SnSi₂Ge₃ (No. 156) by GGA-PBEsol → D(E) averaged from about 0.4 eV below to about 0.4 eV above EF 0.088 states/eV per atom
iridium oxide (No. 136), substitutional gallium on the iridium site (GaIr), 25% Ga-doped, under +0.75% (001) epitaxial strain by r2SCAN+rVV10 (remark: doubtful: the average over energy may be far from the value at the Fermi level itself, and can even change the other way) → D(E) averaged from about 0.4 eV below to about 0.4 eV above EF 0.447 states/eV per atom
In2AsBr3 (P4/mmm) by WC → D(E) averaged from about 0.4 eV below to about 0.4 eV above EF 0.489 states/eV per atom
η2-CuAl, substitutional iron on the aluminum site (FeAl) (next to 5 Al and 6 Cu), 1 out of 15 by GGA-PBE → D(E) averaged from about 0.4 eV below to about 0.4 eV above EF 0.299 states/eV per atom, degree of spin polarisation around EF -23.67 %, cell spin magnetic moment 2.534 μB, largest local magnetic moment (spin contribution) 2.465 μB
ThCr2Si2-type Ru₂BaAs₂, substitutional antimony on the arsenic site (SbAs), 1 out of 10 by GGA-PBE → D(E) averaged from about 0.4 eV below to about 0.4 eV above EF 0.428 states/eV per atom
PtTiSe₃Te, substitutional arsenic on the tellurium site (AsTe) in a sheet, 1 out of 6 by GGA-PBE → D(E) averaged from about 0.4 eV below to about 0.4 eV above EF 0.216 states/eV per atom
VO2(B) (C2/m) by GGA-PBE → D(E) averaged from about 0.4 eV below to about 0.4 eV above EF 0.413 states/eV per atom, degree of spin polarisation around EF 92.36 %, largest local magnetic moment (spin contribution) 0.897 μB
Si₂CGe (No. 160) by r²SCAN → D(E) averaged from about 0.4 eV below to about 0.4 eV above EF 0.133 states/eV per atom
Ti2VTa2C5 (R-3m), Pb substituting for Ta, 25% Pb by GGA-PBE → D(E) averaged from about 0.4 eV below to about 0.4 eV above EF 0.311 states/eV per atom
TaHfSe₄ (No. 164), substitutional arsenic on the selenium site (AsSe) (next to 3 Hf), 1 out of 16 by r2SCAN+D3(BJ) → D(E) averaged from about 0.4 eV below to about 0.4 eV above EF 0.346 states/eV per atom
Mo3ReS8 (Imm2), neutral S vacancy (site 4 of 4), 24-atom cell by optB88-vdW → D(E) averaged from about 0.4 eV below to about 0.4 eV above EF 0.192 states/eV per atom
millerite (NiS) (R3m), neutral S vacancy, 30-atom cell by r²SCAN → D(E) averaged from about 0.4 eV below to about 0.4 eV above EF 0.512 states/eV per atom
MoSiC2 (P63mc), neutral Mo vacancy, 32-atom cell by LDA → D(E) averaged from about 0.4 eV below to about 0.4 eV above EF 0.366 states/eV per atom
WNbS₃Te (No. 156), substitutional selenium on the sulfur site (SeS) (site 1 of 3), 1 out of 12 by LDA (remark: doubtful) → D(E) averaged from about 0.4 eV below to about 0.4 eV above EF 0.503 states/eV per atom
ZnV₃Zr₂ (No. 166) by GGA-PBE → D(E) averaged from about 0.4 eV below to about 0.4 eV above EF 1.460 states/eV per atom, ΔH_mix relative to ZrV₂ (Fd-3m) and ZrZn₂ (Fd-3m) 11.75 meV per atom
NiCo₂Fe (No. 123) by GGA-PBE → D(E) averaged from about 0.4 eV below to about 0.4 eV above EF 0.951 states/eV per atom, degree of spin polarisation around EF -42.83 %, largest local magnetic moment (spin contribution) 2.631 μB
MoTaSe₂Te₂ (No. 156), neutral selenium vacancy (VSe) (next to 3 Mo), 24-site supercell by rev-vdW-DF2 → D(E) averaged from about 0.4 eV below to about 0.4 eV above EF 0.571 states/eV per atom
Zr₃Si (No. 86) by LDA → D(E) averaged from about 0.4 eV below to about 0.4 eV above EF 1.014 states/eV per atom
Co₆Ru (No. 12), substitutional aluminum on the cobalt site (AlCo) (next to 10 Co and 2 Ru), 8.33% Al-doped by GGA-PBEsol → D(E) averaged from about 0.4 eV below to about 0.4 eV above EF 1.383 states/eV per atom, degree of spin polarisation around EF -21.72 %, cell spin magnetic moment 14.29 μB, largest local magnetic moment (spin contribution) 1.503 μB
Heusler ScCu2In (Fm-3m), Al substituting for In, 1 in 8 by GGA-PBE → D(E) averaged from about 0.4 eV below to about 0.4 eV above EF 0.372 states/eV per atom
hexagonal tungsten carbide (No. 187) by GGA-PBE → D(E) averaged from about 0.4 eV below to about 0.4 eV above EF 0.146 states/eV per atom
ditungsten boride (No. 140), neutral hydrogen at an interstitial site (Hᵢ), (001)-oriented, in-plane biaxial strain of -2%, supercell size 24 atoms by r²SCAN → D(E) averaged from about 0.4 eV below to about 0.4 eV above EF 0.481 states/eV per atom
HfNiSi2 (Pmn21) by r²SCAN → D(E) averaged from about 0.4 eV below to about 0.4 eV above EF 0.284 states/eV per atom
PtCu₃ (No. 221) by GGA-PBE → D(E) averaged from about 0.4 eV below to about 0.4 eV above EF 0.412 states/eV per atom, direction-averaged Drude plasma frequency 6.491 eV, mean ρ0 × λ over crystal directions 9.116 10⁻¹⁶ Ω m², mixing energy relative to Pt and Cu in the Fm-3m structure -135.7 meV per atom
Al (Fm-3m) by PBE+D3(BJ) → D(E) averaged from about 0.4 eV below to about 0.4 eV above EF 0.400 states/eV per atom, direction-averaged Drude plasma frequency 12.43 eV, mean ρ0 × λ over crystal directions 5.009 10⁻¹⁶ Ω m²; vs expt.: plasma energy 15.2 eV (from fit of measured dielectric function to free-electron model, optical), product of resistivity and mean free path 7.6 10⁻¹⁶ Ω m² (single crystal, by Fuchs' model, residual resistivity against thickness)
beta-cobalt, neutral native cobalt interstitial (Coᵢ), 27-site supercell by GGA-PBEsol → D(E) averaged from about 0.4 eV below to about 0.4 eV above EF 1.098 states/eV per atom, degree of spin polarisation around EF -42.71 %, cell spin magnetic moment 43.3 μB, largest local magnetic moment (spin contribution) 1.643 μB
CsMn2P2 (I4/mmm) by GGA-PBE → D(E) averaged from about 0.4 eV below to about 0.4 eV above EF 0.638 states/eV per atom, degree of spin polarisation around EF -60.95 %, largest local magnetic moment (spin contribution) 1.799 μB; vs expt.: ordered moment 2.94 μB (for Mn, 3.5 K, neutron powder diffraction)
TaVC₂ (No. 123), substitutional tungsten on the tantalum site (W_Ta), 1 out of 8 by r²SCAN → D(E) averaged from about 0.4 eV below to about 0.4 eV above EF 0.499 states/eV per atom
Mg14ZnGa (Amm2) by r2SCAN+D4 → D(E) averaged from about 0.4 eV below to about 0.4 eV above EF 0.362 states/eV per atom
InAg₄ (No. 187) by r²SCAN → D(E) averaged from about 0.4 eV below to about 0.4 eV above EF 0.240 states/eV per atom
fully lithiated graphite (LiC₆) by LDA → D(E) averaged from about 0.4 eV below to about 0.4 eV above EF 0.157 states/eV per atom
BiSnCuAu (No. 25), substitutional lead on the tin site (PbSn) (next to 4 Au and 2 Cu), 12.5% Pb-doped by vdW-DF → D(E) averaged from about 0.4 eV below to about 0.4 eV above EF 0.412 states/eV per atom